Computed values

Q: What does rev-vdW-DF2 give for CuBr2 (P-3m1)?
A: The density of states within about 0.2 eV of the Fermi level is 1.146 states/eV per atom, the mean Fermi velocity is 1.775 10⁵ m/s, the spin polarisation near the Fermi level is -70.50 % and the largest spin moment on one atom is 0.414 μB.
In the lab, CuBr2 (C2/m) shows an ordered moment of 0.39 μB (for Cu, at 1.8 K, by neutron diffraction, on a powder).

Q: What does DFT (PBE) give for MgSc2SnO6 (Imm2)?
A: The hole mass (harmonic mean over directions) is 1.260 m_e.

Task: estimate the DFT (PBE) result for ZrTiO4 (I-4m2).
Answer: lowest optical phonon at the zone centre (negative if imaginary) -168.3 cm⁻¹ and mean electronic relative permittivity 5.591

Task: estimate the DFT (PBEsol) result for WMoO6 (Pmm2) (+0.75% uniaxial strain along [001]).
Answer: volume 14 Å³ per atom

Task: estimate the DFT-LDA result for body-centered cubic Co.
Answer: net moment 1.7 μB per atom
Measurements on it find a saturation moment per atom of 1.41 μB (bcc).

Task: estimate the SevenNet-l3i5 (machine-learned potential) result for Ti2PtNiSi2 (Pmn2_1).
Answer: shear modulus (Hill average) 66.53 GPa, Young's modulus (Hill average) 177.2 GPa, Poisson's ratio (Hill average) 0.331, longitudinal speed of sound in a polycrystal 5.774 km/s, transverse speed of sound in a polycrystal 2.901 km/s and elastic Debye temperature 400.0 K

Task: estimate the DFT (PBEsol) result for YIn2AlO6 (R3) (-0.8% uniaxial strain along [0001]).
Answer: mean electron mass 0.31 electron masses

Q: What does DFT (PBEsol) give for Pb8S3Se5 (Pm) (-1.6% biaxial strain in the (001) plane) (remark: doubtful: the gap is so narrow that the bands may be inverted)?
A: The mean electron mass is 0.21 electron masses.

Task: estimate the hybrid DFT (HSE06) result for TiSi2C3 (P3m1).
Answer: calculated smallest direct gap 1.930 eV

Q: What does DFT (PBEsol) give for SnSiO4 (P2_1)?
A: The volume is 18 Å³ per atom.

Q: What does DFT (PBEsol) give for In2BSb3 (Imm2)?
A: The calculated band gap is 0.0 eV.

Task: estimate the DFT (PBE) result for alpha-MoSi2 (I4/mmm) (+0.8% [110] uniaxial strain).
Answer: mean transverse strain -0.103 %

Q: What does WC give for HfZr2VN4 (P4mm)?
A: The net moment is 0.2 μB per atom.

Task: estimate the DFT (PBEsol) result for GeZrSi2O8 (Amm2) (at 1.5 GPa).
Answer: calculated smallest direct gap 3.561 eV

Task: estimate the LAK result for TaV5N6 (P-6m2).
Answer: density of states within about 0.4 eV of the Fermi level 0.138 states/eV per atom

Q: What does DFT (r2SCAN) give for GaAl4P5 (R3m) ((0001) plane strained biaxially by +3%)?
A: The mean electron mass is 0.34 electron masses.

Q: What does DFT (PBEsol) give for HfGeSi4O12 (C2) (at 3 gigapascals)?
A: The volume is 13 Å³ per atom.

Q: What does revTPSS give for DyNbS4 (I-4m2) (at 3 gigapascals)?
A: The net moment is 0.8 μB per atom.

Task: estimate the MACE-MPA-0 (machine-learned potential) result for SrSn2As2 (R-3m) ((0001) plane strained biaxially by +1.6%) (remark: without LO-TO splitting).
Answer: top optical phonon 171 cm⁻¹

Q: What does DFT (PBE) give for Ti2Ni2GeSi3 (Pm)?
A: The volume is 14 Å³ per atom.

Q: What does revTPSS give for LaIrGe (I4_1md) (+1.6% [001] uniaxial strain)?
A: The density of states within about 0.2 eV of the Fermi level is 0.618 states/eV per atom, the energy relative to the unstrained cell is 1.462 meV/atom and the uniaxial stress, positive in tension is 1.344 GPa.

Task: estimate the rVV10 result for PbBr2 (P3m1).
Answer: bulk modulus 19 GPa

Task: estimate the AM05 result for CsLuTi2O6 (Amm2).
Answer: mean electron mass 1.69 electron masses

Task: estimate the DFT (PBEsol) result for a 2D form of BiOBr.
Answer: mean distance to the nearest neighbour 2.600 Å, height between the outermost atoms 5.657 Å, lattice constant a 3.890 Å and mean distance from the Bi site to its 4 nearest neighbours 2.317 Å

Q: What does DFT (PBEsol) give for SrAl2ZrO6 (I-42m) (at 5 gigapascals)?
A: The volume is 10 Å³ per atom.

Task: estimate the DFT-LDA result for HfVTiO6 (P3m1) (at 5 gigapascals).
Answer: volume 9 Å³ per atom

Q: What does DFT (PBE) give for L12 Pt3Ga?
A: The energy of formation is -0.4 eV per atom.
In experiments on it, the formation enthalpy is -165 kJ/mol (powder, direct synthesis calorimetry at 1373 K).

Task: estimate the r2SCAN+rVV10 result for HfGeTa2O8 (Pmm2).
Answer: volume 11 Å³ per atom

Q: What does DFT (PBEsol) give for Pb2HfTiO6 (Pmm2) (-2% uniaxial strain along [010])?
A: The volume is 13 Å³ per atom.

Q: What does DFT (PBE) give for monoclinic Cr3Se4 (C2/m) (-2% [010] uniaxial strain)?
A: The longest distance from Se to its first shell of neighbours is 2.642 Å and the mean transverse strain is 0.561 %.

Task: estimate the DFT (PBE) result for NbVO5 (Pmn21) (-1% uniaxial strain along [010]).
Answer: calculated smallest direct gap 1.946 eV

Task: estimate the LAK result for NaEuCd2 (P4/mmm).
Answer: net moment 2.0 μB per atom